Simulation summary

With WC, we obtain for KTiS2 (P-3m1) (remark: without LO-TO splitting) a highest zone-center phonon of 397 cm-1.
With PBEsol, we obtain for vanadium (Im-3m) a resistivity at 300 K of 25.5 μΩ cm. When it is measured, the resistivity is 20 μΩ cm (293 K).
Calculations on Al2BP3 (I-4m2) (+1% strain along the [100] axis, no transverse cell relaxation) with PBEsol yield a mean distance to the nearest neighbour of 2.207 Å, a shortest distance from B to its first shell of neighbours of 2.090 Å and a longest distance from B to its first shell of neighbours of 2.104 Å.
Calculations on Al2PSb (P3m1) (-1.5% biaxial strain in the (0001) plane) with PET-OMat-S (machine-learned potential) yield a volume of 24.7 Å³/atom.
Calculations on WNbMo2 (Fm-3m) with PBE yield a volume of 16.4 Å³/atom.
Calculations on layered perovskite strontium orthotitanate ((001) plane strained biaxially by -1%) with PBEsol yield a volume of 13.3 Å³/atom. In the lab, unstrained Sr2TiO4 (I4/mmm) shows a volume of 13.58 Å³/atom (diffraction).
Calculations on titanium diselenide (I41/amd) with revTPSS yield a formation energy of -0.99 eV/atom.
With PET-OMAD-S (machine-learned potential), we obtain for CdHgSSe (P3m1) an elastic constant C44 of 12.41 GPa, a Poisson's ratio (Hill average) of 0.378, a longitudinal speed of sound in a polycrystal of 3.332 km/s, a transverse speed of sound in a polycrystal of 1.476 km/s and an elastic Debye temperature of 165.9 K.
With AM05, we obtain for tetragonal rutile stannic oxide (+0.5% uniaxial strain parallel to [001]) an energy relative to the unstrained cell of 0.263 meV/atom and a uniaxial stress, positive in tension of 1.322 GPa.
With PBEsol, we obtain for Rb4I3F (Pm-3m) a density of 3.456 g/cm³, a mean distance to the nearest neighbour of 3.545 Å, a lattice constant a of 7.089 Å, a mean distance from I to its 6 nearest neighbours of 3.545 Å and a mean distance from F to its 6 nearest neighbours of 3.545 Å.
Calculations on ScAu2 (I4/mmm) with PBE yield a volume of 18.6 Å³/atom.
With AM05, we obtain for YSeH (P-6m2) a calculated smallest direct gap of 1.764 eV.